Computed values

BeHg2ZnTe4 (R3m); r²SCAN; lattice constant a 4.393 Å; lattice constant c 43.68 Å; density 6.727 g/cm³; mean distance to the nearest neighbour 2.640 Å; shortest distance from Te to its first shell of neighbours 2.437 Å; longest distance from Te to its first shell of neighbours 2.804 Å
ordered CdSiP0.5As1.5 (C2); HSE; lattice constant a 12.26 Å; lattice constant b 5.881 Å; lattice constant c 5.842 Å; density 4.789 g/cm³; mean distance to the nearest neighbour 2.379 Å; β of the conventional cell 117.9 °
cubic distrontium silicide; r²SCAN; lattice constant a 7.631 Å; density 3.040 g/cm³; mean distance to the nearest neighbour 3.304 Å; mean distance from Sr to its 4 nearest neighbours 3.304 Å
Mg2Cu3As (R-3m); r²SCAN; lattice constant a 5.026 Å; lattice constant c 12.17 Å; density 5.877 g/cm³; mean distance to the nearest neighbour 2.638 Å
Na2PbSe2 (P-3m1); HSE; lattice constant a 4.619 Å; lattice constant c 7.406 Å; density 4.990 g/cm³; mean distance to the nearest neighbour 2.908 Å
Ca2SnS4 (Pbam); HSE; lattice constant a 7.073 Å; lattice constant b 11.44 Å; lattice constant c 3.944 Å; density 3.403 g/cm³; mean distance to the nearest neighbour 2.619 Å; mean distance from S to its 5 nearest neighbours 2.813 Å; vs measured: Ca2SnS4 (orthorhombic, Pnma): density = 2.9256 g/cm³ (calculated from X-ray cell)
InAl2N3 (P3m1), -3% strain applied along the [0001] axis; r²SCAN; lattice constant a 3.249 Å; lattice constant c 7.784 Å; density 4.921 g/cm³; mean distance to the nearest neighbour 1.898 Å; shortest distance from Al to its first shell of neighbours 1.828 Å; longest distance from Al to its first shell of neighbours 1.955 Å
LaSc5O9 (Cm), -0.8% strain applied along the [010] axis; r²SCAN; lattice constant a 13.84 Å; lattice constant b 3.236 Å; lattice constant c 8.184 Å; density 4.693 g/cm³; mean distance to the nearest neighbour 2.096 Å; shortest distance from La to its first shell of neighbours 2.277 Å
Sn2Si3 (R3m); r²SCAN; lattice constant a 4.174 Å; lattice constant c 51.14 Å; density 4.154 g/cm³; mean distance to the nearest neighbour 2.476 Å; mean distance from Si to its 4 nearest neighbours 2.522 Å
As2Se3 (diarsenic triselenide) (C2/m), -1.5% strain applied along the [100] axis; r2SCAN+D3(BJ); lattice constant a 13.43 Å; lattice constant b 3.736 Å; lattice constant c 9.502 Å; density 5.411 g/cm³; mean distance to the nearest neighbour 2.484 Å; shortest distance from As to its first shell of neighbours 2.416 Å; vs measured: As2Se3 (C2/m): a = 13.37, b = 3.73, c = 9.31 Å (powder, diffraction, on the paper's own axes); unstrained As2Se3 (amorphous): density = 4.62 g/cm³ (bulk glass)
MnPd2In (Fm-3m), at 10 GPa; r²SCAN; lattice constant a 6.245 Å; density 10.43 g/cm³; mean distance to the nearest neighbour 2.704 Å; shortest distance from Pd to its first shell of neighbours 2.704 Å; longest distance from Pd to its first shell of neighbours 2.704 Å; change in volume -6.053 %; vs measured: MnPd2In (Fm-3m) at ambient pressure: a = 6.373 Å (polycrystal, X-ray diffraction)
Au2Nb3 (I4/mmm), at 3 GPa; r²SCAN; lattice constant a 3.540 Å; lattice constant c 14.05 Å; density 12.69 g/cm³; mean distance to the nearest neighbour 2.758 Å; mean distance from the Nb site to its first shell of neighbours 3.014 Å; vs measured: Au2Nb3 (I4/mmm) at ambient pressure: a = 3.38, c = 15.18 Å (diffraction)
TiNbVW (F-43m); r²SCAN; lattice constant a 6.335 Å; density 9.811 g/cm³; mean distance to the nearest neighbour 2.743 Å
PbIrF6 (R-3); GGA-PBEsol (remark: doubtful); lattice constant a 5.426 Å
Sc2GaAlN4 (P4/mmm), at 1.5 GPa; HSE; lattice constant a 3.061 Å; lattice constant c 8.689 Å; density 4.947 g/cm³; mean distance to the nearest neighbour 2.133 Å; shortest distance from Sc to its first shell of neighbours 2.143 Å; longest distance from Sc to its first shell of neighbours 2.201 Å
MgBe2SeS2 (Cc), -2.4% uniaxial strain along [001]; HSE; lattice constant a 6.297 Å; lattice constant b 11.31 Å; lattice constant c 6.188 Å; density 2.926 g/cm³; mean distance to the nearest neighbour 2.166 Å; shortest distance from Mg to its first shell of neighbours 2.397 Å
AlB3PAs3 (Pm); r²SCAN; lattice constant a 5.792 Å; lattice constant b 3.460 Å; lattice constant c 6.135 Å; density 4.256 g/cm³; mean distance to the nearest neighbour 2.102 Å; β of the conventional cell 90.08 °
LuScCu2O2Se2 (P4mm); HSE; lattice constant a 3.755 Å; lattice constant c 8.762 Å; density 7.216 g/cm³; mean distance to the nearest neighbour 2.312 Å
TlCu3Se2 (C2/m); r²SCAN; lattice constant a 14.90 Å; lattice constant b 3.912 Å; lattice constant c 8.643 Å; density 7.775 g/cm³; mean distance to the nearest neighbour 2.550 Å; β of the conventional cell 110.3 °
ScRu2Si2 (I4/mmm); r²SCAN; lattice constant a 4.116 Å; lattice constant c 9.248 Å; density 6.428 g/cm³; mean distance to the nearest neighbour 2.491 Å; mean distance from Ru to its 4 nearest neighbours 2.340 Å
La4Hf (R-3m), at 2 GPa; r²SCAN; lattice constant a 3.494 Å; lattice constant c 43.49 Å; density 7.951 g/cm³; mean distance to the nearest neighbour 3.407 Å; mean distance from the Hf site to its 12 nearest neighbours 3.422 Å
Ge2Si (P-3m1), (0001) biaxial strain, ε = -1.5%; r²SCAN; lattice constant a 3.894 Å; lattice constant c 9.730 Å; density 4.506 g/cm³; mean distance to the nearest neighbour 2.394 Å; shortest distance from Ge to its first shell of neighbours 2.401 Å; longest distance from Ge to its first shell of neighbours 2.443 Å
B4P3N (Imm2), +2% biaxial strain in the (010) plane; r2SCAN+rVV10; lattice constant a 6.212 Å; lattice constant b 7.380 Å; lattice constant c 5.339 Å; density 2.037 g/cm³; mean distance to the nearest neighbour 1.667 Å; shortest distance from B to its first shell of neighbours 1.491 Å
AgCd2InS4 (I-42m), (001) biaxial strain, ε = -1.5%; r²SCAN; lattice constant a 5.804 Å; lattice constant c 11.78 Å; density 4.818 g/cm³; mean distance to the nearest neighbour 2.500 Å; shortest distance from Cd to its first shell of neighbours 2.540 Å; longest distance from Cd to its first shell of neighbours 2.540 Å